First-principles data

formula & symmetry & case & theory & remark & result & experimental value \\
\hline
Li2CAs2 & I4/mmm & - & DFT-r2SCAN & doubtful & mean electron mass 0.30 electron masses & - \\
CdSnS₂ & No. 115 & on the lattice of CdZnS2 & rev-vdW-DF2 & doubtful & density of states within about 0.2 eV of the Fermi level 0.163 states/eV per atom & - \\
ZrSiC₂ & No. 156 & -1.5% biaxial strain in the (0001) plane & DFT-PBEsol & - & calculated band gap 0.53 eV & - \\
InBPSb & No. 160 & +3% biaxial strain in the (0001) plane, other dimensions held & DFT-PBEsol & - & mean electron mass 0.18 electron masses & - \\
NaCl-type lanthanum monosulfide & - & -2.4% biaxial strain in the (001) plane & DFT-PBEsol & doubtful & resistivity from phonons at 300 K (in the basal plane) 11.96 μΩ cm; resistivity from phonons at 300 K (along c) 14.79 μΩ cm; electron-phonon coupling constant λ 0.364 & unstrained LaS (NaCl type, Fm-3m): resistivity 30 μΩ cm; unstrained LaS (cubic, Fm-3m): resistivity 25 μΩ cm \\
marcasite-type ruthenium ditelluride & No. 58 & - & DFT-PBE & - & calculated band gap 0.32 eV & RuTe2 (phase not stated): band gap 0.25 eV \\
LuNi₂Sn & No. 225 & on the lattice of LiNi2Sn & DFT-PBEsol & - & mean distance to the nearest neighbour 2.563 Å; mean distance from the Lu site to its 8 nearest neighbours 2.563 Å & - \\
B2 AlRu & No. 221 & - & DFT-r2SCAN & - & calculated band gap 0.00 eV & band gap 0 eV (metallic, no gap) \\